At the PBEsol level, cubic VCu₃ in Pm-3m shows a polycrystalline P-wave velocity of 5.229 km s⁻¹, a polycrystalline transverse sound velocity of 2.509 km s⁻¹ and an elastic Debye temperature θD of 363.9 K.

At the PET-OMAD-S (machine-learned potential) level, cubic HfRu₂Ge in Fm-3m shows a polycrystalline P-wave velocity of 5.401 km s⁻¹, a polycrystalline transverse sound velocity of 2.957 km s⁻¹ and an elastic Debye temperature θD of 400.0 K.

According to PBEsol, monoclinic Ti₃CN₂ in Cm has a polycrystalline P-wave velocity of 8.972 km s⁻¹, a polycrystalline transverse sound velocity of 4.784 km s⁻¹ and an elastic Debye temperature θD of 742.3 K.

At the PET-MAD-S 1.6 (machine-learned potential) level, orthorhombic AlInGa₄PAs₅ in Pmm2 shows a polycrystalline P-wave velocity of 4.866 km s⁻¹, a polycrystalline transverse sound velocity of 2.805 km s⁻¹ and an elastic Debye temperature θD of 324.8 K.

At the SevenNet-l3i5 (machine-learned potential) level, cubic Lu₄C₃ in I-43d shows a polycrystalline P-wave velocity of 3.636 km s⁻¹, a polycrystalline transverse sound velocity of 1.458 km s⁻¹ and an elastic Debye temperature θD of 195.6 K.

At the PET-OMAD-S+D3(BJ) (machine-learned potential) level, SnSiGe4N8 in Pm shows a polycrystalline P-wave velocity of 6.697 km s⁻¹, a polycrystalline transverse sound velocity of 3.660 km s⁻¹ and an elastic Debye temperature θD of 526.4 K.

According to PBEsol, cubic Sc₃ZnN in Pm-3m has a polycrystalline P-wave velocity of 7.186 km s⁻¹, a polycrystalline transverse sound velocity of 4.359 km s⁻¹ and an elastic Debye temperature θD of 563.3 K.

According to PET-OMat-S (machine-learned potential), cubic trisodium orthovanadate in P-43m has a polycrystalline P-wave velocity of 5.684 km s⁻¹, a polycrystalline transverse sound velocity of 3.089 km s⁻¹ and an elastic Debye temperature θD of 412.2 K.

According to PBEsol, GdNi4Sn in Cmmm has a polycrystalline P-wave velocity of 4.970 km s⁻¹, a polycrystalline transverse sound velocity of 2.615 km s⁻¹ and an elastic Debye temperature θD of 354.1 K.

According to PBEsol, monoclinic Sr₆Ir₃ZnCd₂ in Cm has a polycrystalline P-wave velocity of 2.465 km s⁻¹, a polycrystalline transverse sound velocity of 1.184 km s⁻¹ and an elastic Debye temperature θD of 123.1 K.

According to MACE-MPA-0 (machine-learned potential), cubic PdGa₂ in Fm-3m has a polycrystalline P-wave velocity of 3.543 km s⁻¹, a polycrystalline transverse sound velocity of 1.359 km s⁻¹ and an elastic Debye temperature θD of 174.9 K.

According to LDA, tetragonal Y₂VPO₈ in I-4m2 has a polycrystalline P-wave velocity of 7.254 km s⁻¹, a polycrystalline transverse sound velocity of 3.646 km s⁻¹ and an elastic Debye temperature θD of 530.4 K.

According to PET-OMAD-S (machine-learned potential), cubic ScB₃N₄ in P-43m has a polycrystalline P-wave velocity of 11.12 km s⁻¹, a polycrystalline transverse sound velocity of 6.073 km s⁻¹ and an elastic Debye temperature θD of 1019 K.

At the MACE-MPA-0 (machine-learned potential) level, V6PtMg in Pm-3 shows a polycrystalline P-wave velocity of 5.117 km s⁻¹, a polycrystalline transverse sound velocity of 2.446 km s⁻¹ and an elastic Debye temperature θD of 336.8 K.

At the PBEsol level, Zn2SnSiSb2P2 in P1 shows a polycrystalline P-wave velocity of 4.729 km s⁻¹, a polycrystalline transverse sound velocity of 2.662 km s⁻¹ and an elastic Debye temperature θD of 304.4 K.

According to r2SCAN, cubic TiFeCoGa in F-43m has a polycrystalline P-wave velocity of 6.975 km s⁻¹, a polycrystalline transverse sound velocity of 4.096 km s⁻¹ and an elastic Debye temperature θD of 591.5 K.

At the r2SCAN level, cubic Sn₃C₅ in P-43m shows a polycrystalline P-wave velocity of 6.736 km s⁻¹, a polycrystalline transverse sound velocity of 3.895 km s⁻¹ and an elastic Debye temperature θD of 547.7 K.

According to PBEsol, cubic calcium difluoride has a polycrystalline P-wave velocity of 6.626 km s⁻¹, a polycrystalline transverse sound velocity of 3.598 km s⁻¹ and an elastic Debye temperature θD of 505.0 K. In the lab, it shows a longitudinal speed of sound of 6.66 km/s (fluorite, polycrystal), a transverse speed of sound of 3.66 km/s (fluorite, polycrystal) and a Debye temperature of 508 K (calorimetric, low-temperature heat capacity).

At the PBEsol level, Si in Ia-3 (at 8 GPa) shows a polycrystalline P-wave velocity of 8.604 km s⁻¹, a polycrystalline transverse sound velocity of 4.718 km s⁻¹ and an elastic Debye temperature θD of 613.2 K. Experimentally, Si (Fd-3m) at ambient pressure has a longitudinal speed of sound of 8.929 km/s (298 K, quasi-isotropic) and a transverse speed of sound of 5.4 km/s. Experimentally, Si (Ia-3) at ambient pressure has a Debye temperature of 517 K (polycrystal, calorimetric, low-temperature heat capacity).

At the GFN1-xTB (tight binding) level, monoclinic In₄AsP₃ in Cm shows a polycrystalline P-wave velocity of 4.409 km s⁻¹, a polycrystalline transverse sound velocity of 2.172 km s⁻¹ and an elastic Debye temperature θD of 242.1 K.

At the PBEsol level, orthorhombic Sc₂TiNb₃Mo₃Ga₃ in Cmm2 (remark: doubtful: it relaxed to a cell whose proportions differ from the given one's by over 8%) shows a polycrystalline P-wave velocity of 5.407 km s⁻¹, a polycrystalline transverse sound velocity of 2.727 km s⁻¹ and an elastic Debye temperature θD of 357.1 K.

At the PET-OMAD-S (machine-learned potential) level, Nb3Ir in Pm-3n shows a polycrystalline P-wave velocity of 5.227 km s⁻¹, a polycrystalline transverse sound velocity of 2.700 km s⁻¹ and an elastic Debye temperature θD of 352.0 K. Experiment gives it a Debye temperature of 377 K (A15).

According to PBEsol, Nb4V3WAl4 in P2/m has a polycrystalline P-wave velocity of 6.351 km s⁻¹, a polycrystalline transverse sound velocity of 3.443 km s⁻¹ and an elastic Debye temperature θD of 458.7 K.

At the PET-MAD-S 1.6 (machine-learned potential) level, cubic CaYAgGa in F-43m shows a polycrystalline P-wave velocity of 4.192 km s⁻¹, a polycrystalline transverse sound velocity of 2.408 km s⁻¹ and an elastic Debye temperature θD of 276.6 K.